Compound & Space group & System & Method & Remark & net spin moment [μ_B/atom] & measured \\
\hline
F₂NiPd & R-3m & (11-20) slab, 5.7 Å film & DFT-PBEsol & - & 0.39 & - \\
Fe₃Ni₄Pt₄ & Immm & - & optPBE-vdW & - & 1.12 & - \\
FeLaSn₃ & I4mm & (100) slab, 4.7 Å film & DFT (r2SCAN) & - & 0.58 & - \\
NbPt & - & (100) surface slab, about 9 Å thick, with V for the outermost Nb & PBEsol+SOC & - & 0.16 & - \\
MnPPt₅ & P4/mmm & - & HISS & - & 0.72 & saturation moment per atom 0.6414 μB (layered tetragonal, single crystal, in a saturating field, 2 K, magnetisation) \\
AuCoS₂ & R-3m & (10-10) slab, 4.8 Å film & DFT-PBEsol & - & 0.12 & - \\
BaFeP₂W & I-4m2 & (100) slab, 3.8 Å film & PBEsol+SOC & - & 0.41 & - \\
Fe₂MgSc₃ & P4/mmm & (110) slab, 8.8 Å film & hybrid DFT (HSE06) & - & 0.56 & - \\
Fe₃MnNi₃Pt & Cm & - & DFT (r2SCAN) & not the ground state & 1.91 & - \\
Cu₂NiPd₄ & C2/m & - & DFT (r2SCAN) & - & 0.23 & - \\
Ge₂Mn₂Yb & I4/mmm & - & DFT-PBEsol & - & 0.80 & - \\
Ru4Co & - & (0001) film, about 11 Å thick ({111} on the underlying cubic axes), with Ir for the outermost Ru & DFT (LDA) & - & 0.07 & - \\